Benchmark for Cs3Ta2S11 (P21/c)

### Volume
| source | value | notes |
|---|---|---|
| r²SCAN+rVV10 | 28.99 Å³/atom | calculated |
| lab | 29.27 Å³/atom | 293 K, diffraction |